Task: estimate the Stillinger-Weber (force field) result for Zn$_3$SeTe$_2$ (I$\bar{4}$m2, #119) (-1.2% [001] uniaxial strain).
Answer: cell volume per atom 26 A^3/atom

Task: estimate the PBEsol result for GeTiO3 (Pm-3m).
Answer: cell volume per atom 11 A^3/atom

Q: What does r2SCAN give for zinc-blende ZnS (F-43m) (at 2 GPa)?
A: The cell volume per atom is 19 A^3/atom.
In experiments on ZnS (F-43m) at ambient pressure, the volume is 19.84 Å³/atom (diffraction).

Q: What does PET-OMat-S+D3(BJ) (machine-learned potential) give for CdZnP2S6 (C2) (-2% biaxial strain in the (001) plane)?
A: The cell volume per atom is 20 A^3/atom.

Q: What does Stillinger-Weber (force field) give for ordered ZnS$_{0.5}$Se$_{0.5}$ (Ima2, #46)?
A: The cell volume per atom is 21 A^3/atom.

Q: What does LAK give for ordered In$_{0.75}$Ga$_{0.25}$Te$_{0.5}$Se$_{0.5}$ (C2, #5) (-1.6% [001] uniaxial strain)?
A: The cell volume per atom is 35 A^3/atom.

Q: What does GFN1-xTB (tight binding) give for rock-salt PbTe (Fm-3m)?
A: The cell volume per atom is 30 A^3/atom.
In experiments on it, the volume is 33.90 Å³/atom (diffraction).

Task: estimate the LDA result for L12 PdCu$_3$ (Pm$\bar{3}$m, #221) (under biaxial strain of +1% in the (001) plane).
Answer: cell volume per atom 12 A^3/atom
Experiment gives unstrained PdCu3 (Pm-3m) a volume of 12.56 Å³/atom (diffraction).

Task: estimate the r2SCAN result for Fe$_6$Co$_5$Ni (Cmmm, #65) (under biaxial strain of -0.5% in the (001) plane).
Answer: cell volume per atom 11 A^3/atom

Q: What does r2SCAN give for HfGeTi$_2$O$_8$ (P2, #3) (under biaxial strain of +2.4% in the (001) plane)?
A: The cell volume per atom is 12 A^3/atom.

Task: estimate the MACE-MPA-0 (machine-learned potential) result for ordered Mg$_{0.2}$Zn$_{0.8}$O (R3m, #160) (under biaxial strain of -1.5% in the (0001) plane).
Answer: cell volume per atom 12 A^3/atom

Task: estimate the optB88-vdW result for K$_2$CuF$_4$ (C2/m, #12).
Answer: cell volume per atom 15 A^3/atom
Experiment gives K2CuF4 (I4/mmm) a volume of 15.64 Å³/atom (diffraction).

Q: What does PBE give for NaLaZr$_2$O$_6$ (P4/mmm, #123) (at 16 GPa)?
A: The cell volume per atom is 13 A^3/atom.

Task: estimate the MACE-MPA-0+D3(BJ) (machine-learned potential) result for Cu$_2$InScO$_4$ (P312, #149).
Answer: cell volume per atom 13 A^3/atom

Task: estimate the PET-MAD-S 1.6 (machine-learned potential) result for Nb$_4$P$_2$O (P$\bar{6}$m2, #187) (at 2 GPa).
Answer: cell volume per atom 16 A^3/atom

Q: What does PBE give for GeSi$_5$ (P3m1, #156)?
A: The cell volume per atom is 21 A^3/atom.

Q: What does PET-OMat-S (machine-learned potential) give for Nb$_4$VSe$_8$ (P6$_3$/mmc, #194)?
A: The cell volume per atom is 21 A^3/atom.

Task: estimate the PBE+U result for Ca$_2$InNiO$_5$ (Ima2, #46).
Answer: cell volume per atom 13 A^3/atom

Q: What does MACE-MPA-0 (machine-learned potential) give for CuFe (P$\bar{6}$m2, #187) (under biaxial strain of -1% in the (10$\bar{1}$0) plane)?
A: The cell volume per atom is 12 A^3/atom.

Q: What does PBEsol give for rutile-type IrO$_2$?
A: The cell volume per atom is 11 A^3/atom.
In experiments on it, the volume is 10.68 Å³/atom (diffraction).

Task: estimate the PBE result for AgCrTe$_2$ (R3m, #160) (under biaxial strain of +1% in the (0001) plane).
Answer: cell volume per atom 27 A^3/atom

Q: What does PET-OMAD-S+D3(BJ) (machine-learned potential) give for Ta$_2$O$_5$ (Pmm2, #25) (under biaxial strain of +2% in the (100) plane)?
A: The cell volume per atom is 13 A^3/atom.
As measured, unstrained Ta2O5 (Pmmm) has a volume of 12.73 Å³/atom (diffraction).

Task: estimate the PBEsol result for In$_2$GaAs$_2$P$_5$ (R3m, #160).
Answer: cell volume per atom 23 A^3/atom

Q: What does SevenNet-l3i5 (machine-learned potential) give for RuNiSi4 (P4/mmm) (-1.5% biaxial strain in the (110) plane) (remark: doubtful: it relaxed to a cell whose proportions differ from the given one's by over 8%)?
A: The cell volume per atom is 14 A^3/atom.